| compound | space group | method | result | lab value |
|---|---|---|---|---|
| Ni4CaNa3O8 | #12 | r2SCAN | ρ 4.86 g/cm^3; E_compound − E_competing phases 38 meV atom⁻¹; E_coh per atom 4.48 eV per atom; N(E_F) 0.07 per eV per atom | - |
| AlTlFr2F6 | #225 | r2SCAN | computed bandgap 6.1 eV | - |
| IrLiSe2 | #164 | HSE06 | computed bandgap 1.7 eV | - |
| ZrAlBO5 | #15 | PBE | computed minimum direct band gap 3.59 eV | - |
| CoPO4 | #62 | r2SCAN | ρ 3.91 g/cm^3; E_coh per atom 5.12 eV per atom | - |
| Al5Mo | #182 | PBE | V/N 15 Å3/atom | volume = 15.43 Å³/atom (diffraction) |
| Rb2GeTeO6 | #146 | diffusion Monte Carlo on cohesion (with LDA's fixed nodes) | E_coh (DMC) 3.98 eV per atom | - |
| Rh3Gd2Si5 | #72 | r2SCAN | ΔE_f -1.0 eV per atom | - |
| AlAg3O4 | #218 | r2SCAN | maximum local magnetic moment 0.30 μ_B; magnetisation μ_0M 0.23 T; absolute spin polarisation at the Fermi level 78 %; energy advantage of parallel spin alignment over the best alternative arrangement 6 meV per magnetic atom | - |
| VI3 | #2 | r2SCANh | E_g (r2SCANh) 1.33 eV; minimum direct gap minus fundamental gap from r2SCANh 0.02 eV | VI3 (phase not stated): band gap = 0.6 eV (bulk) |
| Ru2BaP2 | #139 | r2SCAN+rVV10 | magnetic moment 0.0 μ_B/atom | - |
| Li2CoMn3O8 | R-3m | r2SCAN+U | computed bandgap 0.9 eV | - |